Computed values

Ti₂ScN (space group No. 65) was studied in r²SCAN, where its lattice constant a equals 4.586 Å, its lattice constant b equals 8.677 Å, its lattice constant c equals 3.039 Å, its density equals 4.248 g/cm³ and its mean distance to the nearest neighbour equals 2.110 Å.

Within r²SCAN, AgYSSe (space group No. 4) is found to have a lattice constant a of 4.184 Å, a lattice constant b of 6.665 Å, a lattice constant c of 6.666 Å, a density of 5.500 g/cm³, a mean distance to the nearest neighbour of 2.668 Å and a β of the conventional cell of 91.06 °.

Within rVV10, Hf₃S₄Te₂ (space group No. 12) (+2% (100) biaxial strain) is found to have a lattice constant a of 15.00 Å, a lattice constant b of 3.814 Å, a lattice constant c of 9.084 Å, a density of 6.191 g/cm³, a mean distance to the nearest neighbour of 2.622 Å and a shortest distance from Hf to its first shell of neighbours of 2.517 Å.

Within r²SCAN, SnGeSi (space group No. 164) (+3% (0001) biaxial strain) is found to have a lattice constant a of 4.285 Å, a lattice constant c of 10.14 Å, a density of 4.521 g/cm³, a mean distance to the nearest neighbour of 2.482 Å, a shortest distance from Si to its first shell of neighbours of 2.404 Å and a longest distance from Si to its first shell of neighbours of 2.562 Å.

indium antimonide (InSb) (+4.5% (111) biaxial strain) was studied in r²SCAN, where its lattice constant a equals 6.703 Å, its density equals 5.233 g/cm³, its mean distance to the nearest neighbour equals 2.847 Å, its shortest distance from Sb to its first shell of neighbours equals 2.847 Å, its longest distance from Sb to its first shell of neighbours equals 2.922 Å and its strain normal to the (111) plane equals -2.402 %. In the lab, unstrained InSb (zinc blende, F-43m) shows a = 6.47 Å (principal phase of zone-levelled In-Sb-Te ingot, X-ray diffraction). In the lab, unstrained InSb (zincblende, F-43m) shows a density of 5.7751 g/cm³ (300 K).

CdZn3Se4 (space group P-4m2) (-0.75% biaxial strain in the (110) plane) was studied in HSE06, where its lattice constant a equals 4.099 Å, its lattice constant c equals 11.61 Å, its density equals 5.317 g/cm³, its mean distance to the nearest neighbour equals 2.492 Å, its shortest distance from Se to its first shell of neighbours equals 2.471 Å and its longest distance from Se to its first shell of neighbours equals 2.629 Å.

Cs₂Sr₂AsBi (space group No. 99) was studied in r²SCAN, where its lattice constant a equals 5.623 Å, its lattice constant c equals 8.718 Å, its density equals 4.368 g/cm³, its mean distance to the nearest neighbour equals 3.410 Å and its mean distance from As to its 4 nearest neighbours equals 3.162 Å.

Within r²SCAN, InRh₂Mn (space group No. 166) is found to have a lattice constant a of 4.417 Å, a lattice constant c of 10.84 Å, a density of 10.21 g/cm³ and a mean distance to the nearest neighbour of 2.704 Å.

Ba₂SH₂ (space group No. 164) (pressurized to 8 GPa) was studied in r²SCAN, where its lattice constant a equals 4.260 Å, its lattice constant c equals 6.996 Å, its density equals 4.663 g/cm³, its mean distance to the nearest neighbour equals 2.656 Å and its mean distance from the S site to its 6 nearest neighbours equals 3.050 Å.

Sb₄SSeTe₄ (space group No. 8) was studied in r2SCAN+D3(BJ), where its lattice constant a equals 20.17 Å, its lattice constant b equals 4.175 Å, its lattice constant c equals 7.235 Å, its density equals 6.088 g/cm³, its mean distance to the nearest neighbour equals 2.871 Å and its β of the conventional cell equals 97.05 °.

Within PBEsol, bismuth oxyselenide (Bi₂O₂Se) (space group No. 139) (-1.5% (110) biaxial strain) is found to have a lattice constant a of 3.863 Å, a lattice constant c of 11.97 Å, a density of 9.841 g/cm³, a mean distance to the nearest neighbour of 2.486 Å, a shortest distance from O to its first shell of neighbours of 2.307 Å and a longest distance from O to its first shell of neighbours of 2.307 Å. In experiments on unstrained Bi2O2Se (tetragonal layered, I4/mmm), a = 3.88, c = 12.16 Å.

ZnMgO₂ (space group No. 186) (pressurized to 3 GPa) was studied in r²SCAN, where its lattice constant a equals 3.216 Å, its lattice constant c equals 10.36 Å, its density equals 4.357 g/cm³, its mean distance to the nearest neighbour equals 1.956 Å, its shortest distance from O to its first shell of neighbours equals 1.949 Å and its longest distance from O to its first shell of neighbours equals 1.971 Å.

Within r2SCAN+rVV10, TiSnS₂Se₂ (space group No. 156) (pressurized to 2 GPa) is found to have a lattice constant a of 3.597 Å, a lattice constant c of 23.28 Å, a density of 4.947 g/cm³, a mean distance to the nearest neighbour of 2.533 Å, a shortest distance from S to its first shell of neighbours of 2.432 Å and a longest distance from S to its first shell of neighbours of 2.554 Å.

Within PBEsol, Pb₅S₂Se₃ (space group No. 139) is found to have a lattice constant a of 4.263 Å, a lattice constant c of 30.10 Å, a density of 8.118 g/cm³ and a mean distance to the nearest neighbour of 2.967 Å.

Zn₃MgO₄ (space group No. 115) (+2% (001) biaxial strain) was studied in r²SCAN, where its lattice constant a equals 3.297 Å, its lattice constant c equals 8.780 Å, its density equals 4.950 g/cm³, its mean distance to the nearest neighbour equals 1.978 Å, its shortest distance from O to its first shell of neighbours equals 1.968 Å and its longest distance from O to its first shell of neighbours equals 1.986 Å.

Within r²SCAN, Hg₄MgS₄Se (space group No. 160) (+1.6% (0001) biaxial strain) is found to have a lattice constant a of 4.271 Å, a lattice constant c of 50.32 Å, a density of 6.480 g/cm³, a mean distance to the nearest neighbour of 2.558 Å, a shortest distance from Mg to its first shell of neighbours of 2.455 Å and a longest distance from Mg to its first shell of neighbours of 2.578 Å.

BeZnSe2 (space group P3m1) (-1.5% uniaxial strain along [0001]) was studied in r²SCAN, where its lattice constant a equals 3.833 Å, its lattice constant c equals 6.229 Å, its density equals 4.869 g/cm³, its mean distance to the nearest neighbour equals 2.285 Å, its shortest distance from Se to its first shell of neighbours equals 2.214 Å and its longest distance from Se to its first shell of neighbours equals 2.418 Å.

Au₃Rb₂CsAs₂ (space group No. 166) was studied in r²SCAN, where its lattice constant a equals 6.435 Å, its lattice constant c equals 20.82 Å, its density equals 6.971 g/cm³ and its mean distance to the nearest neighbour equals 2.927 Å.

lanthanum indate (LaInO₃) (space group No. 194) was studied in r²SCAN, where its lattice constant a equals 3.837 Å, its lattice constant c equals 12.32 Å, its density equals 6.382 g/cm³ and its mean distance to the nearest neighbour equals 2.173 Å.

K2PbS2O8 (space group R-3m) was studied in HSE06, where its lattice constant a equals 5.544 Å, its lattice constant c equals 21.06 Å, its density equals 4.243 g/cm³, its mean distance to the nearest neighbour equals 1.756 Å and its mean distance from S to its 4 nearest neighbours equals 1.479 Å. Measurements on it find a = 5.495, c = 20.849 Å (powder X-ray diffraction) and a density of 4.36 g/cm³ (trigonal, powder, calculated from lattice parameters, X-ray).

Within r2SCAN+D3(BJ), AlGaTeS (space group No. 156) (-2.4% (0001) biaxial strain) is found to have a lattice constant a of 3.744 Å, a lattice constant c of 8.281 Å, a density of 4.236 g/cm³, a mean distance to the nearest neighbour of 2.438 Å, a shortest distance from S to its first shell of neighbours of 2.355 Å and a longest distance from S to its first shell of neighbours of 2.355 Å.

hafnium trisulfide (HfS₃) (space group No. 11) (-3% uniaxial deformation along [010]) was studied in r2SCAN+D3(BJ), where its lattice constant a equals 5.113 Å, its lattice constant b equals 3.477 Å, its lattice constant c equals 9.029 Å, its density equals 5.730 g/cm³, its mean distance to the nearest neighbour equals 2.313 Å and its shortest distance from Hf to its first shell of neighbours equals 2.555 Å. As measured, HfS3 (monoclinic ZrSe3-type, P21/m) has a = 5.114, b = 3.608, c = 8.974 Å (powder XRD, on the paper's own axes). As measured, unstrained HfS3 (P21/m) has a density of 5.7 g/cm³.

GaRh₂Mn (space group No. 225) was studied in r²SCAN, where its lattice constant a equals 6.020 Å, its density equals 10.06 g/cm³ and its mean distance to the nearest neighbour equals 2.607 Å.

Zn₅Au (space group No. 189) was studied in r²SCAN, where its lattice constant a equals 4.787 Å, its lattice constant c equals 4.386 Å, its density equals 9.996 g/cm³, its mean distance to the nearest neighbour equals 2.706 Å, its shortest distance from Zn to its first shell of neighbours equals 2.701 Å and its longest distance from Zn to its first shell of neighbours equals 2.832 Å.

BaHBrCl (space group No. 6) (-1% (001) biaxial strain) was studied in r²SCAN, where its lattice constant a equals 5.276 Å, its lattice constant b equals 5.325 Å, its lattice constant c equals 7.658 Å, its density equals 3.916 g/cm³, its mean distance to the nearest neighbour equals 2.501 Å and its shortest distance from Ba to its first shell of neighbours equals 3.239 Å.

Within HSE06, Al₅Ga₂As₂Sb₅ (space group No. 160) (-1.2% uniaxial deformation along [0001]) is found to have a lattice constant a of 4.270 Å, a lattice constant c of 72.25 Å, a density of 4.511 g/cm³, a mean distance to the nearest neighbour of 2.570 Å, a shortest distance from Ga to its first shell of neighbours of 2.460 Å and a longest distance from Ga to its first shell of neighbours of 2.633 Å.

antiperovskite tetramanganese nitride (space group No. 221) (pressurized to 3 GPa) was studied in r²SCAN, where its lattice constant a equals 3.950 Å, its density equals 6.298 g/cm³, its mean distance to the nearest neighbour equals 2.139 Å, its shortest distance from Mn to its first shell of neighbours equals 1.975 Å, its longest distance from Mn to its first shell of neighbours equals 2.793 Å and its change in volume equals -2.519 %. When Mn4N (Pm-3m) at ambient pressure is measured, a = 3.857 Å (298 K) and the density is 6.789 g/cm³ (X-ray density).

Sr2SnO4 (space group Cmce) (-1% biaxial strain in the (100) plane) was studied in HSE06, where its lattice constant a equals 5.761 Å, its lattice constant b equals 12.35 Å, its lattice constant c equals 5.757 Å, its density equals 5.804 g/cm³, its mean distance to the nearest neighbour equals 2.137 Å and its shortest distance from O to its first shell of neighbours equals 2.037 Å.

TaLiNaCsS₄ (space group No. 82) (pressurized to 4 GPa) was studied in r²SCAN, where its lattice constant a equals 6.834 Å, its lattice constant c equals 8.441 Å, its density equals 3.977 g/cm³, its mean distance to the nearest neighbour equals 2.476 Å, its shortest distance from S to its first shell of neighbours equals 2.263 Å and its longest distance from S to its first shell of neighbours equals 2.456 Å.

Within r²SCAN, NiPt₂Fe (space group No. 123) is found to have a lattice constant a of 3.856 Å, a lattice constant c of 3.638 Å, a density of 15.49 g/cm³ and a mean distance to the nearest neighbour of 2.651 Å. In experiments on it, a = 3.871, c = 3.635 Å (ferronickelplatinum) and the density is 15.39 g/cm³ (ferronickelplatinum, calculated from X-ray cell).

SnSi₇ (space group No. 8) was studied in r²SCAN, where its lattice constant a equals 13.08 Å, its lattice constant b equals 3.938 Å, its lattice constant c equals 6.840 Å, its density equals 3.018 g/cm³, its mean distance to the nearest neighbour equals 2.373 Å and its β of the conventional cell equals 99.90 °.

SnTi₄GeAs₂Te₄ (space group No. 121) (pressurized to 3 GPa) was studied in r2SCAN+D3(BJ), where its lattice constant a equals 5.408 Å, its lattice constant c equals 16.00 Å, its density equals 7.403 g/cm³, its mean distance to the nearest neighbour equals 2.759 Å, its shortest distance from Ti to its first shell of neighbours equals 2.709 Å and its longest distance from Ti to its first shell of neighbours equals 3.004 Å.